DFT results

When Fe3Ni2 (P4/mmm) (+1.6% uniaxial strain along [100]) is calculated with DFT-HSE06, the calculated band gap is 0.0 eV. When Y$_5$Cu$_4$Ga intermetallic (No. 123) is calculated with DFT-r2SCAN, the calculated band gap is 0.0 eV. We ran PBEsol+DMFT on IrMoO$_5$ (iridium molybdenum oxide) (No. 38) (under 4 GPa pressure) and found that its maximum long-time d-shell magnetic moment in the paramagnetic phase is 0.048 μ_B, its highest instantaneous on-site magnetic moment of the d electrons is 1.579 μ_B and its effective mass enhancement is 1.036. We ran DFT-HSE06 on BiZrSrSbO$_8$ (No. 8) and found that its calculated band gap is 2.0 eV. We ran DFT-PBEsol on PdPtSi$_2$ (palladium platinum silicide) (No. 99) and found that its C13 is 136.2 GPa, its C33 is 387.8 GPa, its C44 is 91.79 GPa and its Hill-averaged Poisson ratio is 0.330. When Ge$_4$Se$_3$Te (No. 6) (ε_[010] = +0.8%, uniaxial) is calculated with GW (G0W0 from r2SCAN), the calculated band gap is 1.0 eV. When Fe3Ge (Fm-3m) is calculated with WC, the enthalpy of formation is -0.1 eV atom⁻¹. We ran SevenNet-l3i5 (machine-learned potential) on Cu$_6$AuSn intermetallic (No. 187) and found that its C44 is 29.49 GPa, its Hill-averaged Poisson ratio is 0.412, its longitudinal sound velocity v$_l$ (polycrystalline) is 3.959 km/s, its shear sound speed (polycrystalline) is 1.532 km/s and its Θ$_D$ (elastic) is 214.9 K. We ran HSE06+D3(BJ) on ZrW$_3$S$_6$Te$_2$ (No. 44) (ε_[001] = +2%, uniaxial) and found that its cell volume per atom is 20 Å³/atom. We ran OFR2 on RuPdNi$_2$B$_2$ (ruthenium palladium nickel boride) (No. 42) (remark: doubtful: it includes the strain energy of another functional's geometry) and found that its enthalpy of formation is -0.1 eV atom⁻¹. When Pu$_2$Pd$_2$In intermetallic (No. 127) is calculated with PET-OMat-S (machine-learned potential) (remark: not the ground state), the enthalpy of formation is -0.6 eV atom⁻¹. We ran optB88-vdW on lutetium polonide (No. 225) and found that its density of states N(E) averaged over approximately E$_F$ ± 0.2 eV is 0.753 states/eV per atom and its Fermi-surface average of v$_F$ is 6.353 10⁵ m/s. We ran DFT-r2SCAN on LiNaBi$_2$Te$_4$ (lithium sodium bismuth telluride) (No. 74) (Imma site ordering, fraction of unlike pairs = 46%) and found that its calculated band gap is 1.6 eV. We ran DFT-PBEsol on Cu$_2$InYO$_2$Se$_2$ (No. 99) and found that its density of states N(E) averaged over approximately E$_F$ ± 0.2 eV is 0.220 states/eV per atom. We ran MACE-MPA-0 (machine-learned potential) on Fe$_2$Rh$_5$Ni intermetallic (No. 139) and found that its cell volume per atom is 14 Å³/atom. When Fr$_2$AsOF$_5$ (No. 107) (ε_[110] = -2.4%, uniaxial) is calculated with HSE06+BSE, the E$_b$^exc of the direct-exciton ground state is 2.570 eV and the n at 589 nm including e–h interaction is 1.577. As measured, unstrained GaAs (F-43m) has a volume of 22.59 Å³/atom (diffraction). We ran DFT-PBEsol on wurtzite GaAs (P63mc) (+3% biaxial strain in the (11-20) plane) and found that its cell volume per atom is 24 Å³/atom. When NaPbRhH$_6$ (sodium lead rhodium hydride) (No. 216) is calculated with MACE-MPA-0 (machine-learned potential), the longitudinal sound velocity v$_l$ (polycrystalline) is 3.244 km/s, the shear sound speed (polycrystalline) is 1.481 km/s and the Θ$_D$ (elastic) is 220.1 K. We ran GW (G0W0 from r2SCAN) on Ca$_2$OsBiO$_6$ (calcium osmium bismuth oxide) (No. 148) and found that its calculated band gap is 1.3 eV. We ran WC on MgCd2S3 (P3m1) and found that its electron effective mass m* is 0.16 m0. In the lab, NbS (P63/mmc) shows a volume of 15.42 Å³/atom (diffraction). When NiAs-type niobium monosulfide (No. 194) is calculated with vdW-DF3-opt1, the cell volume per atom is 15 Å³/atom. When Ta$_2$Se$_5$ (tantalum selenide) (No. 59) ((001) plane strained biaxially by -1%) is calculated with PET-MAD-S 1.6+D3(BJ) (machine-learned potential), the cell volume per atom is 32 Å³/atom. We ran DFT-r2SCAN on In$_6$N$_2$P$_3$Sb (No. 6) and found that its cell volume per atom is 23 Å³/atom. We ran optB88-vdW on tetragonal MgGeBi2 (P4/mmm, #123) (with the lattice vectors of MgSnBi2) (remark: doubtful) and found that its density of states N(E) averaged over approximately E$_F$ ± 0.2 eV is 0.571 states/eV per atom and its Fermi-surface average of v$_F$ is 8.376 10⁵ m/s. We ran DFT-r2SCAN on Mg$_4$In$_3$Ge (magnesium indium germanide) (No. 123) and found that its density is 4.950 g/cm³, its average nearest-neighbor distance is 3.070 Å, its a is 3.184 Å, its unit-cell parameter c is 17.02 Å and its mean distance d$_{avg}$ of the 12 nearest atoms from the Ge site is 3.019 Å. In the lab, C14H8S2 (P21/c) shows an optical gap of 3.25 eV (powder, absorption edge in diffuse reflectance). We ran B3PW91 on C$_{14}$H$_8$S$_2$ (No. 14) and found that its calculated band gap is 3.9 eV. We ran DFT (LDA) on Sc4FeIr (P4/mmm) (remark: doubtful: it includes the strain energy of another functional's geometry) and found that its enthalpy of formation is -0.4 eV atom⁻¹. We ran DFT-PBEsol on CoAg$_3$Sn$_4$ intermetallic (No. 164) (remark: without LO-TO splitting) and found that its highest-frequency Γ mode without LO–TO splitting is 225 cm⁻¹. We ran MACE-MPA-0 (machine-learned potential) on AgCu2MnSe4 (P1) and found that its enthalpy of formation is -0.2 eV atom⁻¹. We ran vdW-DF-cx on C$_7$H$_4$NiO$_2$S$_7$ (No. 15) (under 1 GPa pressure) (remark: doubtful) and found that its directionally averaged hole effective mass (harmonic mean) is 3.169 m0. We ran B3LYP on C6H23N3NiO7S (P-1) and found that its max. atomic spin moment m$_s$ is 1.674 μ_B. We ran SevenNet-0+D3(BJ) (machine-learned potential) on InCdAsTe (No. 160) and found that its bulk modulus B$_0$ is 42 GPa.